Calculated properties

At the r²SCAN level, the (21̄1̄2) HfNdO₆Sb surface (space group P312, No. 149) shows a specific surface energy of 1.2 J m-2.
According to DD-r2SCANH with spin-orbit coupling, Cd2TeS (space group I-42d) has a calculated band gap of 1.9 eV.
At the r²SCAN level, Ag₂O₄SiZn (space group Pc, No. 7) shows a clamped-ion permittivity ε∞ computed with the r2SCAN functional of 4.02.
According to optB86b-vdW, β-GaSe (space group P63/mmc) has a ΔHf of -0.6 eV atom⁻¹. Experimentally, GaSe (P-6m2) has a formation enthalpy of -159 kJ/mol (298 K).
According to r2SCAN+rVV10, Ag2BeSnTe4 (space group I-4) (temperature: 300) has a phonon thermal conductivity along the c axis at room temperature from r2SCAN Boltzmann transport calculations of 1.53 W/(m·K).
According to HSE06+D3, (CH₃NH₃)₂HgCl₄ (space group Cmce, No. 64) has a calculated minimum direct band gap of 3.36 eV, a volumetric mass density of 2.47 g/cm^3 and an E_compound − E_competing phases of 51 meV per atom.
At the r2SCAN0 level, rock-salt CaO (space group Fm3̄m, No. 225) (remark: without LO-TO splitting) shows a highest optical phonon frequency at Γ of 296 1/cm. In experiments on it, the highest zone-centre phonon is 295 cm⁻¹ (infrared dielectric response).
At the Boltzmann equation in the hybrid HSE06 level, ordered In₀.₇₅Ga₀.₂₅P (space group P4̄3m, No. 215) (temperature: 300) shows an average κL at room temperature (HSE06, BTE) of 54.56 W/(m·K), a lowest directional lattice thermal conductivity at room temperature from the Boltzmann transport equation with HSE06 of 54.56 W/(m·K), an anisotropy factor κ_lat(max)/κ_lat(min) at room temperature from the BTE with the HSE06 hybrid functional of 1.00, an average fractional linewidth Γ/ω at room temperature from the HSE06 phonon BTE of 0.26 % and a HSE06 BTE fraction of phonon thermal conductivity arising from intermode tunneling at room temperature of 0.32 %.
At the optB86b-vdW level, AgSb₂Y (space group P4/nmm, No. 129) shows a volumetric mass density of 7.58 g/cm^3, an E_compound − E_competing phases of -39 meV per atom and a total density of states (TDOS) at EF of 0.33 per eV per atom.
According to r2SCAN+rVV10, NiAs-type MgSe (space group P63/mmc) has a volume of 20 Å³/atom.
At the r2SCAN+rVV10 level, α-PbO2-type H₂Mg shows a ΔHf of -0.3 eV atom⁻¹. When H2Mg (P42/mnm) is measured, the formation enthalpy is -74 kJ/mol (298 K).
At the r2SCAN+rVV10 level, Bi₂NdZn (space group P4/nmm, No. 129) (remark: 4f moments left out) shows a net magnetization of 0.0 Bohr magnetons per atom.
According to Meep, on r2SCAN, O₂₉V₁₂ (space group C2/m, No. 12) has a polarization extinction ratio (PER) of the wire grid at 365 nm of 9.9 dB and a wire-grid polarizer transmittance at 365 nm of 79 %.
At the r²SCAN level, the (110) Ge₃Ti₂ surface (space group Cmce, No. 64) shows an E_vac − EF of 4.5 eV.
According to r²SCAN, the (10-13) surface of Nb2Fe3Co (space group P63/mmc) has a specific surface energy of 2.7 J m-2.
At the r²SCAN level, KCu2NbSe4 (space group Ama2) shows a volume of 26 Å³/atom. In experiments on it, the volume is 25.42 Å³/atom (diffraction).
At the HSE06+D3 level, NaPSn (space group P6₃mc, No. 186) shows a calculated minimum direct band gap of 2.08 eV, a calculated band gap in the presence of spin-orbit coupling of 1.03 eV, a volumetric mass density of 4.02 g/cm^3 and an E_compound − E_competing phases of -25 meV per atom. Experiment gives NaPSn (P63mc) a band gap of 0.95 eV (powder, diffuse reflectance).
According to r2SCAN+U with the gap of HSE06, with independent particles, GdMo₄O₁₆Rb₅ (space group P2/m, No. 10) has an Im(ñ) of the film at 193 nm of 1.11 and a film refractive index at 193 nm of 2.41.
According to r2SCAN+rVV10, from the optical spectrum, BiPd₂Pr₅ (space group I4/mcm, No. 140) has a plasma frequency ωp of the free electrons of 2.01 eV.
According to r2SCAN with independent particles and r2SCANh's gap, at long wavelengths, Ag₂O₁₁Ta₄ (space group R3̄c, No. 167) (gap: own, wavelength: 589, thickness: 500) has an independent-particle refractive index in the long-wavelength limit of 2.24 and a static birefringence Δn (IPA) of 0.085.
At the r²SCAN level, Ba₃Sn₂ (space group P4₃2₁2, No. 96) shows a ΔHf of -0.8 eV atom⁻¹.
According to r2SCAN+rVV10, Mg2HgS3 (space group Fdd2) has a volumetric mass density of 4.08 g/cm^3, an E_compound − E_competing phases of 56 meV per atom and a cohesive energy Ec of 3.42 eV atom⁻¹.
At the r²SCAN level, COs₂SiY (space group Cmcm, No. 63) shows a bulk modulus B of 223 GPa.
According to r2SCAN+U, AsCrO₆Sn (space group P3̄1c, No. 163) has a volumetric mass density of 6.17 g/cm^3 and an E_compound − E_competing phases of 21 meV per atom.
At the r²SCAN level, ScHfSn (space group P63/mmc) shows a ΔHf of -0.5 eV atom⁻¹.
At the r2SCAN+rVV10 level, Nd₅Sb₃ (space group P6₃/mcm, No. 193) shows a volumetric mass density of 7.44 g/cm^3, an E_compound − E_competing phases of -20 meV per atom and a total density of states (TDOS) at EF of 0.84 per eV per atom.
At the DD-r2SCANH with spin-orbit coupling level, Ga₂SiTe (space group I4̄2d, No. 122) shows a calculated band gap of 1.3 eV.
According to r²SCAN, Sr2Cu2ZrSe5 (space group C2/m) has a volume of 23 Å³/atom.
At the r²SCAN level, Cu6Ag (space group Immm) shows a ΔHf of 0.1 eV atom⁻¹.
At the HSE level, La₃N₁₁Si₆ (space group P4bm, No. 100) shows a net magnetization of 0.0 Bohr magnetons per atom.
According to Boltzmann equation in r2SCAN, InS₆Sc₃ (space group R3, No. 146) has a lattice thermal conductivity (κxx + κyy + κzz)/3 at room temperature (r2SCAN, BTE) of 2.87 W/(m·K), a lattice contribution to the thermal conductivity along the least conducting axis at room temperature, calculated by solving the BTE with the r²SCAN functional of 2.74 W/(m·K), a max-to-min anisotropy ratio of the phonon thermal conductivity at room temperature from r²SCAN BTE calculations of 1.14, an average phonon linewidth-to-frequency ratio at room temperature from the Boltzmann transport equation with r2SCAN of 2.33 % and a fractional contribution of intermode tunnelling to κph at room temperature from the phonon Boltzmann equation in r2SCAN of 10.09 %.
At the r2SCAN+rVV10 level, BiHoSn (space group Cmcm, No. 63) shows a bulk modulus B of 65 GPa.